DFT results

[DFT (PBEsol)] InGaMgO₄ in R3m: volume per atom = 12 Å³/atom
[PET-OMat-S (machine-learned potential)] Cu3TaSe3S in R3m: volume per atom = 23 Å³/atom
[MACE-MPA-0 (machine-learned potential)] BaPb₃Ti₄O₁₂ in I4mm: volume per atom = 15 Å³/atom
[DFT (PBEsol)] YAlO₃ in R32: volume per atom = 11 Å³/atom [observed: YAlO3 (P63/mmc): volume 12.34 Å³/atom (diffraction)]
[DFT (PBEsol)] CuAu-I Ga₀.₅Al₀.₅As: volume per atom = 23 Å³/atom
[DFT (PBEsol)] ordered Zr₀.₅Ti₀.₅SeS in Cmmm: volume per atom = 22 Å³/atom
[DFT (PBE)] ScSnSbTe4 in F222: volume per atom = 33 Å³/atom
[DFT (PBE)] Mo in Im3̄m: volume per atom = 16 Å³/atom [observed: volume 15.59 Å³/atom (diffraction)]
[MACE-MPA-0 (machine-learned potential)] ordered Mg₀.₅Zn₀.₅S₀.₇₅Te₀.₂₅ in Amm2: volume per atom = 24 Å³/atom
[DFT (PBE)] ordered Ga₀.₂Al₀.₈P in R3m: volume per atom = 21 Å³/atom
[PET-OMat-S+D3(BJ) (machine-learned potential)] Hf₂TiS₆ in C2/m: volume per atom = 21 Å³/atom
[SevenNet-0 (machine-learned potential)] ordered Sn₀.₅Si₀.₂₅Ge₀.₂₅O₂ in Immm: volume per atom = 11 Å³/atom
[CHGNet 0.3.0 (machine-learned potential)] LaYO3 in P3m1: volume per atom = 15 Å³/atom
[EAM (force field)] Co₃NiPd₄ in R3̄m: volume per atom = 13 Å³/atom
[r2SCAN+D3(BJ)] WSSe in Cm: volume per atom = 19 Å³/atom
[DFT (PBEsol)] TiVMn₂B₂ in Fmm2: volume per atom = 10 Å³/atom
[SevenNet-0 (machine-learned potential)] ordered Sn₀.₄Si₀.₆C in P3m1: volume per atom = 13 Å³/atom
[r2SCAN meta-GGA] ordered Si₀.₅Ge₀.₅ in Pmma: volume per atom = 21 Å³/atom
[DFT (PBE)] corundum-type Ga₂O₃: volume per atom = 10 Å³/atom [observed: Ga2O3 (C2/m): volume 10.44 Å³/atom (273 K, diffraction)]
[PET-OMAD-S (machine-learned potential)] Ge₇C in P4̄3m: volume per atom = 20 Å³/atom
[GFN1-xTB (tight binding)] ordered Ge₀.₁₂₅Si₀.₈₇₅ in Fmm2: volume per atom = 22 Å³/atom
[PET-OMat-S (machine-learned potential)] Pb2SnSeTe2 in Cm: volume per atom = 33 Å³/atom
[SevenNet-0 (machine-learned potential)] ordered Na₀.₅Li₀.₅Ta₀.₅Nb₀.₅O₃ in R3: volume per atom = 12 Å³/atom
[EAM (force field)] B33 ZrNi in Cmcm (remark: doubtful: it relaxed to a cell whose proportions differ from the given one's by over 8%): volume per atom = 16 Å³/atom [observed: volume 16.65 Å³/atom (diffraction)]
[DFT (PBEsol)] β-Sn₃N₄: volume per atom = 17 Å³/atom
[DFT (PBEsol)] NiAg in P4/mmm: volume per atom = 13 Å³/atom
[MACE-MPA-0 (machine-learned potential)] ordered Sn₀.₅Ge₀.₅O₂ in I4₁md: volume per atom = 11 Å³/atom
[WC] Rb₃Bi in P6₃/mmc: volume per atom = 49 Å³/atom
[r2SCAN meta-GGA] PbSO₃ in P2₁/m: volume per atom = 15 Å³/atom [observed: volume 14.77 Å³/atom (diffraction)]
[WC] Sr3La4 in Cm: volume per atom = 40 Å³/atom
[DFT (PBEsol)] ordered Cd₀.₃Hg₀.₅Zn₀.₂Te in P1: volume per atom = 33 Å³/atom
[DFT (PBEsol)] Li₂TiO₃ in C2/c: volume per atom = 9 Å³/atom